First-principles data

* chalcopyrite AgInSe2 in I-42d, -2% isotropic strain within the (001) plane: DFT-PBEsol (remark: without LO-TO splitting) highest-frequency Γ mode without LO–TO splitting 207 cm^-1 [measured: unstrained AgInSe2 (I-42d): highest zone-centre phonon = 219 cm⁻¹ (single crystal, polarised far-infrared reflectivity at room temperature)]
* CoPtCu2 in Cmmm: RPBE DOS within ~0.2 eV of E_F 1.059 states/eV per atom, ⟨v_F⟩ 2.821 10⁵ m/s, spin polarization near the Fermi level -69.76 %, highest spin moment of any atom 1.846 μ_B
* Ca4Se3Te in Cm: HSE06@PBE computed E_gap 3.30 eV
* In5GaAlN7 (indium gallium aluminum nitride) in R3m, -2.4% isotropic strain within the (0001) plane: DFT-PBE a 3.369 Å, cell parameter along the c axis 60.44 Å, ρ 6.448 g/cm³, ⟨d_NN⟩ 2.050 Å, minimum first-shell coordination distance d_min of Al 1.871 Å, distance from Al to its farthest first-shell neighbor 2.021 Å